Compound & Symmetry & measured & Theory & Remark & Theoretical energy band gap [eV] \\
\hline
Ba₂BiO₄ & I4/mmm, tetragonal & - & DFT-r2SCAN & - & 0.00 \\
nickel monosulfide (NiS) & F4̄3m, cubic & NiS (hexagonal NiAs-type, low-temperature phase, P63/mmc): band gap = 0.15 eV (single crystal, optical reflectivity) & DFT-HSE06 & - & 0.00 \\
beta-NaFeO2-type zinc germanium dinitride & - & band gap = 3.42 eV (powder) & evGW0 & - & 3.66 \\
caesium hexatantalate (Cs₈Ta₆O₁₉) & I4/m, tetragonal & - & DFT-r2SCAN & - & 4.19 \\
Dy₆MoO₁₂ & P2₁/c, monoclinic & - & DFT-HSE06 & 4f levels left out & 3.38 \\
CH₃NH₃Na₂InSi(BF₄)₂F₆ & R3m, rhombohedral & - & DFT-HSE06 & - & 6.07 \\
Al₂Ca₄Si₃Te₂Zn & P6₃/mmc, hexagonal & - & DFT-HSE06 & - & 0.00 \\
AuSbTe & C2/c, monoclinic & - & DFT-HSE06 & - & 0.47 \\
Mo₆O₂₀Zr & P1̄, triclinic & - & DFT-r2SCAN & - & 2.11 \\
CdK₂Se₄Si & Pca2₁, orthorhombic & - & r²SCAN+rVV10 & - & 2.53 \\
Hf3Ti2NbN6 & C2/m & - & DFT-r2SCAN & - & 0.00 \\
strontium zincate (SrZnO₂) & Pnma, orthorhombic & SrZnO2 (Pnma): band gap = 3.95 eV (nanostructure, optical absorption edge) & DFT-HSE06 & - & 3.85 \\
CdO₄Sc₂ & Fd3̄m, cubic & - & DFT-r2SCAN & - & 3.44 \\
Cu₂HfTe₃ & C2/m, monoclinic & - & r²SCAN+rVV10 & without spin-orbit coupling & 0.00 \\
Hg2SnS2Br2 & P21/c & - & DFT-HSE06 & - & 2.69 \\
Cd₂O₈Te₃ & C2, monoclinic & - & DFT-HSE06 & - & 4.58 \\